Computed values

compound, symmetry, case, method, remark, result, expt.
MgTl2C2, P-3m1, -, PET-OMat-S (machine-learned potential), without LO-TO splitting, highest phonon wavenumber at q = 0 (without LO–TO splitting) 315 1/cm, -
TiNb2MoN4, P-3m1, -1.5% biaxial strain in the (0001) plane, SCAN, -, N(E) within ~0.2 eV of E_F 0.348 states/eV per atom, -
cubic fluorite SnO2, -, in the unit cell of ZrO2, GGA-PBE, doubtful: the gap is so narrow that the bands may be crossed or inverted, computed direct band gap 1.351 eV, "unstrained SnO2 (rutile, P42/mnm): band gap 3.8 eV (powder, UV-vis-NIR diffuse reflectance)"
IrRu5MoW, "Amm2, no. 38", +1.2% shear deformation between [100] and [001], GGA-PBEsol, -, N(E) within ~0.2 eV of E_F 0.843 states/eV per atom; elastic strain energy 1.249 meV/atom; tangential stress 2.382 GPa, -
AgCu, P4/mmm, -1.5% uniaxial strain along [001], GGA-PBEsol, -, volume 14 A^3/atom, -
cooperite (PtS), -, +5.4% shear deformation between [110] and [001], GGA-PBEsol, -, frequency of the lowest Γ-point optical mode (negative values denote imaginary frequencies) 106.5 1/cm, -
CoFe3, "Cmmm, no. 65", uniaxial strain ∥ [010]: -1.5%, SevenNet-l3i5 (machine-learned potential), -, "elastic strain energy 0.504 meV/atom; uniaxial stress (+ tensile, − compressive) -0.484 GPa", -
Ag, -, under 9 GPa pressure, LDA, -, N(E) within ~0.2 eV of E_F 0.246 states/eV per atom; average v_F 14.65 10⁵ m/s, -